DFT results

r²SCANh gives AgZn7Ta16O48 (Cm) (remark: the magnetic order is undecided) a largest atomic moment of 0.52 μB and a magnetisation of 0.01 T.

r²SCAN+rVV10 gives rhombohedral MoHg$_{7}$As$_{7}$P$_{6}$ (No. 146) (remark: the magnetic order is undecided) a largest atomic moment of 2.04 μB, a magnetisation of 0.07 T and a lead of parallel spins over the best other order of 1 meV per magnetic atom.

r²SCAN+U predicts that triclinic Ba$_{3}$Ni$_{2}$Cr(P$_{2}$O$_{7}$)$_{3}$ (No. 2) (remark: the magnetic order is undecided) has a largest atomic moment of 3.12 μB, a magnetisation of 0.11 T and a lead of parallel spins over the best other order of -3 meV per magnetic atom.

DFT-r2SCAN predicts that orthorhombic MgCr$_{2}$Pt$_{9}$ (No. 65) has a largest atomic moment of 3.11 μB, a magnetisation of 0.00 T, a size of the spin polarisation at Fermi level of 0.00 % and a lead of parallel spins over the best other order of -18 meV per magnetic atom.

DFT-r2SCAN predicts that monoclinic La$_{12}$NiBi$_{6}$Se$_{5}$ (No. 12) (remark: the magnetic order is undecided) has a largest atomic moment of 0.19 μB, a magnetisation of 0.00 T, a size of the spin polarisation at Fermi level of 0.00 % and a lead of parallel spins over the best other order of -1 meV per magnetic atom.

DFT-r2SCAN predicts that tetragonal CsSc$_{2}$OTe$_{2}$ (No. 123) has a largest atomic moment of 0.12 μB, a magnetisation of 0.00 T, a size of the spin polarisation at Fermi level of 0.00 % and a lead of parallel spins over the best other order of -7 meV per magnetic atom.

DFT-r2SCAN predicts that hexagonal MnCuGe (No. 189) has a largest atomic moment of 3.95 μB, a magnetisation of 1.04 T, a size of the spin polarisation at Fermi level of 18 % and a lead of parallel spins over the best other order of 12 meV per magnetic atom.

DFT-r2SCAN predicts that orthorhombic CuV$_{2}$O$_{6}$ (No. 60) has a largest atomic moment of 0.67 μB, a magnetisation of 0.00 T and a lead of parallel spins over the best other order of -1 meV per magnetic atom. In experiments on CuV2O6 (triclinic, P-1), the ordered moment is 0.7 μB (for Cu, 0 K, powder neutron diffraction with NMR extrapolation).

r²SCAN+U predicts that rhombohedral Li$_{3}$CuF$_{6}$ (No. 148) (remark: the magnetic order is undecided) has a largest atomic moment of 1.23 μB, a magnetisation of 0.00 T and a lead of parallel spins over the best other order of -1 meV per magnetic atom.

r²SCAN+rVV10 gives tetragonal LiMg$_{2}$CoAs$_{2}$ (No. 115) (remark: the magnetic order is undecided) a largest atomic moment of 1.89 μB, a magnetisation of 0.21 T, a size of the spin polarisation at Fermi level of 100 % and a lead of parallel spins over the best other order of 0.7 meV per magnetic atom.

DFT-r2SCAN gives V2Pt (Cmcm) a largest atomic moment of 1.07 μB, a magnetisation of 0.00 T, a size of the spin polarisation at Fermi level of 0.00 % and a lead of parallel spins over the best other order of -22 meV per magnetic atom.

r²SCAN+U predicts that Ca7Mn8SbTe8O48 (P1) (remark: the magnetic order is undecided) has a largest atomic moment of 3.32 μB, a magnetisation of 0.01 T and a lead of parallel spins over the best other order of -1 meV per magnetic atom.

DFT-r2SCAN gives rhombohedral Y$_{2}$ThNi$_{9}$ (No. 166) (remark: the magnetic order is undecided) a largest atomic moment of 0.16 μB, a magnetisation of 0.06 T, a size of the spin polarisation at Fermi level of 42 % and a lead of parallel spins over the best other order of 1 meV per magnetic atom.

r²SCAN+U gives orthorhombic MgVO$_{3}$ (No. 63) (remark: the magnetic order is undecided) a largest atomic moment of 0.72 μB, a magnetisation of 0.00 T and a lead of parallel spins over the best other order of 0.0 meV per magnetic atom.

DFT-r2SCAN gives Ti3Cu3O (Fd-3m) a largest atomic moment of 0.26 μB, a magnetisation of 0.19 T, a size of the spin polarisation at Fermi level of 13 % and a lead of parallel spins over the best other order of 14 meV per magnetic atom.

DFT-r2SCAN gives orthorhombic Mn$_{2}$TiO$_{6}$ (No. 58) a largest atomic moment of 2.44 μB, a magnetisation of 0.00 T and a lead of parallel spins over the best other order of -39 meV per magnetic atom.

DFT-r2SCAN gives tetragonal Ta$_{2}$Fe$_{3}$Co$_{4}$Pd$_{9}$ (No. 123) (remark: the magnetic order is undecided) a largest atomic moment of 3.07 μB, a magnetisation of 0.61 T, a size of the spin polarisation at Fermi level of 52 % and a lead of parallel spins over the best other order of 4 meV per magnetic atom.

r²SCAN+U gives CaCoAs2O7 (P21/c) a largest atomic moment of 2.58 μB, a magnetisation of 0.00 T and a lead of parallel spins over the best other order of -3 meV per magnetic atom.

r²SCAN+U predicts that Sr2TaVO6 (I4/mmm) has a largest atomic moment of 1.47 μB, a magnetisation of 0.00 T and a lead of parallel spins over the best other order of -11.3 meV per magnetic atom.

r²SCAN+U predicts that monoclinic Co$_{3}$Mn$_{4}$O$_{14}$ (No. 9) (remark: the magnetic order is undecided) has a largest atomic moment of 2.67 μB, a magnetisation of 0.64 T and a lead of parallel spins over the best other order of 0.0 meV per magnetic atom.

DFT-r2SCAN predicts that monoclinic V$_{5}$S$_{9}$ (No. 5) (remark: the magnetic order is undecided) has a largest atomic moment of 1.79 μB, a magnetisation of 0.28 T, a size of the spin polarisation at Fermi level of 90 % and a lead of parallel spins over the best other order of -1 meV per magnetic atom.

r²SCAN+rVV10 predicts that orthorhombic AlCrS$_{3}$ (No. 36) has a largest atomic moment of 2.76 μB, a magnetisation of 0.36 T and a lead of parallel spins over the best other order of 1 meV per magnetic atom.

DFT-r2SCAN gives orthorhombic CuCrHfS$_{4}$ (No. 74) a largest atomic moment of 2.76 μB, a magnetisation of 0.00 T and a lead of parallel spins over the best other order of -13 meV per magnetic atom.

DFT-HSE06 gives Ni6Co2O9 (P-31m) a largest atomic moment of 1.66 μB, a magnetisation of 0.00 T and a lead of parallel spins over the best other order of -66 meV per magnetic atom.